First-principles data

Compound & Symmetry & Case & Method & Remark & Result & lab value \\
\hline
La$_{3}$AlO & Pm$\bar{3}$m, cubic & - & r²SCAN & - & lattice constant a 5.032 Å; density 5.990 g/cm³; mean distance to the nearest neighbour 2.725 Å; mean distance from O to its 6 nearest neighbours 2.516 Å & a = 5.032 Å (X-ray powder diffraction) \\
Co3NiMn4 & Im-3m & - & r²SCAN & - & density of states within about 0.2 eV of the Fermi level 0.625 states/eV per atom; spin polarisation near the Fermi level 81.50 %; largest spin moment on one atom 3.289 μB & - \\
Ti$_{3}$Mo$_{4}$ & R$\bar{3}$m, rhombohedral & - & r²SCAN & - & volume 15.8 Å³/atom & - \\
MgLa$_{2}$SiO$_{6}$ & I4/m, tetragonal & +1.2% biaxial strain in the (001) plane & r²SCAN & - & energy relative to the unstrained cell 3.454 meV/atom; mean in-plane stress, positive in tension 4.077 GPa & - \\
SrPbAlNbO$_{6}$ & F$\bar{4}$3m, cubic & - & LAK & - & volume 12.3 Å³/atom & - \\
Ru2CuAl & Pmmm & on the lattice of Pt2CuAl & r²SCAN & - & density of states within about 0.2 eV of the Fermi level 1.387 states/eV per atom; mean Fermi velocity 3.045 10⁵ m/s; Drude plasma energy (mean over directions) 6.011 eV; resistivity times mean free path, ρλ (mean over directions) 5.504 10⁻¹⁶ Ω m² & - \\
BN & F$\bar{4}$3m, cubic & - & r²SCAN+rVV10 & - & density 3.502 g/cm³; mean distance to the nearest neighbour 1.563 Å; lattice constant a 3.611 Å; shortest distance from B to another atom 1.563 Å & density 3.49 g/cm³ (cubic, polycrystal, compact pressed at 2440 C, no residual graphitic BN, water immersion), a = 3.615 Å (zinc blende, high-pressure form) \\
BaPt$_{5}$ & P6/mmm, hexagonal & - & r²SCAN & - & density 15.89 g/cm³; mean distance to the nearest neighbour 2.779 Å; lattice constant a 5.582 Å; lattice constant c 4.309 Å; mean distance from the Pt site to its first shell of neighbours 2.724 Å & density 16.21 g/cm³ (CaCu5 type, X-ray density, X-ray powder diffraction), a = 5.505, c = 4.342 Å (CaCu5 type, quenched high-temperature phase) \\
Cr3N & P-6m2 & - & r²SCAN & doubtful & lowest optical phonon at the zone centre (negative if imaginary) 76.69 cm⁻¹ & - \\
ordered Ba$_{0.5}$Sr$_{0.5}$ZnO$_{2}$ & Pmn2$_{1}$, orthorhombic & - & r²SCAN & - & mean electronic relative permittivity 4.009; long-wavelength refractive index (mean over directions) 2.002 & - \\
W$_{5}$RuN$_{6}$ & P$\bar{6}$m2, hexagonal & - & MACE-MPA-0 (machine-learned potential) & - & energy of formation -0.15 eV/atom & - \\
MoSi2-type Zr$_{2}$Pd & - & - & BEEF-vdW & - & lowest optical phonon at the zone centre (negative if imaginary) 118.4 cm⁻¹ & - \\
Cu$_{2}$HgSiS$_{4}$ & I$\bar{4}$2m, tetragonal & - & PBEsol & - & elastic constant C33 105.4 GPa; elastic constant C44 39.68 GPa; Poisson's ratio (Hill average) 0.340; longitudinal speed of sound in a polycrystal 4.845 km/s; transverse speed of sound in a polycrystal 2.384 km/s; elastic Debye temperature 299.9 K & - \\
TiC & P$\bar{6}$m2, hexagonal & - & LDA & without LO-TO splitting & top optical phonon 433 cm-1 & - \\
ordered YHf$_{0.5}$Ti$_{1.5}$Ir$_{2}$ & C222, orthorhombic & +1.6% uniaxial strain along [100], other dimensions held & PBEsol & without LO-TO splitting & top optical phonon 317 cm-1 & - \\
ordered Ca$_{0.5}$Sr$_{1.5}$Zn & P4mm, tetragonal & - & r²SCAN & - & computed band gap 0.00 eV & - \\
Ca2ZnO3 & Immm & - & r²SCAN & - & energy of formation -2.54 eV/atom & - \\
Rb$_{2}$ZrCl$_{6}$ & R$\bar{3}$, rhombohedral & +3.6% biaxial strain in the (11-20) plane & v2-sregTM & doubtful: the cells may differ in a second way, such as a distortion that only some of them made, so their differences needn't come from the stated change & computed band gap 3.71 eV & - \\
SnNI & P4/nmm & - & rVV10 & - & energy of formation 0.14 eV/atom & - \\
YRhTe & F$\bar{4}$3m, cubic & - & HSE06 & - & computed band gap 0.88 eV & - \\
L21 ZrPd$_{2}$Al & - & - & PBEsol & - & volume 16.3 Å³/atom & - \\
Cr$_{2}$Mn & Cmcm, orthorhombic & - & PBEsol & - & density of states within about 0.2 eV of the Fermi level 1.224 states/eV per atom & - \\
ScCuHfS$_{4}$ & Imma, orthorhombic & - & PET-OMAD-S (machine-learned potential) & without LO-TO splitting & top optical phonon 362 cm-1 & - \\
Y2CoNiIn4 & Amm2 & - & r²SCAN & - & density 7.622 g/cm³; mean distance to the nearest neighbour 2.718 Å; lattice constant a 7.402 Å; lattice constant b 4.284 Å; lattice constant c 10.37 Å; mean distance from Ni to its 9 nearest neighbours 2.807 Å & - \\